compound, space group, system, theory, remark, result, measured
Ta2IrCu, I4/mmm, -, r²SCAN, -, "bulk resistivity × MFP, directional mean 8.969 10⁻¹⁶ Ω m²; in-plane ρ0 × λ (⊥ c) 8.762 10⁻¹⁶ Ω m²; c-axis resistivity–mean free path product 9.414 10⁻¹⁶ Ω m²; Poisson's ratio (Voigt–Reuss–Hill average) 0.367", -
CsCl-type CdLa, -, at 2 GPa, LDA, -, bulk elastic modulus 64 GPa, -
half-Heusler CoSbTi, -, biaxially strained by +2.4% in the (001) plane, GW (G0W0@PBE), -, calculated minimum direct band gap 1.964 eV, -
In3N4Sc, "Pm-3m, cubic", -, PET-OMAD-S (machine-learned potential), -, bulk elastic modulus 183 GPa, -
delta-AuSn, P63/mmc, -0.8% biaxial strain in the (11-20) plane, PBEsol, -, average volume per atom 22 A^3/atom, unstrained AuSn (P63/mmc): volume = 22.35 Å³/atom (diffraction)
B2 IrAl, Pm-3m, at 2.5 GPa, MS2, doubtful, mean density of states in a window of roughly ±0.2 eV centred on EF 0.238 states/eV per atom, -
AlCuTi2, "P3m1, trigonal", -, EAM (force field), -, lowest zone-center optical phonon frequency (negative if imaginary) 72.39 1/cm, -
rhombohedral Al4C3, -, -, PET-OMat-S (machine-learned potential), -, "Tr(κL)/3 at 300 K 22.35 W m⁻¹ K⁻¹; κ_lat ⊥ c at 300 K 23.94 W m⁻¹ K⁻¹; c-axis lattice thermal conductivity at 300 K 19.18 W m⁻¹ K⁻¹; mean phonon thermal conductivity κph at 300 K, excluding phonon-isotope scattering 22.39 W m⁻¹ K⁻¹", -